Q: What does PBE+D3(BJ) give for NbSnS3Se [P3m1]?
A: The volume is 20.5 Å³/atom.

Task: estimate the PBEsol result for SnGeSi14 [P-42m] (+3% uniaxial strain along [001]).
Answer: volume 21.2 Å³/atom

Q: What does r2SCAN give for triclinic In₃As₂Sb [P1, no. 1]?
A: The volume is 30.7 Å³/atom.

Task: estimate the SevenNet-0 (machine-learned potential) result for trigonal WSi₃C₄ [P3m1, no. 156] (+2.25% isotropic strain within the (0001) plane).
Answer: volume 11.3 Å³/atom

Q: What does PBE give for orthorhombic NaCaAsO₄ [Pnma, no. 62] (+4.5% isotropic strain within the (001) plane)?
A: The volume is 15.7 Å³/atom.
In experiments on unstrained NaCaAsO4 (Pnma), the volume is 14.32 Å³/atom (173 K, diffraction).

Q: What does SevenNet-0 (machine-learned potential) give for trigonal SnZnO₂ [P3m1, no. 156]?
A: The volume is 16.2 Å³/atom.

Q: What does PBE give for orthorhombic ErFe₂Al₁₀ [Cmcm, no. 63]?
A: The volume is 15.5 Å³/atom.

Q: What does PET-OMat-S (machine-learned potential) give for YGa2AlN4 [Pm] (-1.6% biaxial strain in the (001) plane)?
A: The volume is 12.7 Å³/atom.